Pb$_{3}$Nb$_{2}$ZrO$_{9}$ (space group P-3m1, trigonal) / MACE-MPA-0 (machine-learned potential) / average volume per atom 14.2 Å^3/atom
Cu2ZnSnS4 (space group I-4) / PBEsol / average volume per atom 19.4 Å^3/atom [measured: volume 20.02 Å³/atom (293 K, diffraction)]
InAl3N4 (space group R3m) / PBEsol / average volume per atom 11.7 Å^3/atom
SnSe (space group I4/m, tetragonal), at 3 gigapascals / PBEsol / average volume per atom 28.0 Å^3/atom [measured: SnSe (Fm-3m) at ambient pressure: volume 27.27 Å³/atom (diffraction)]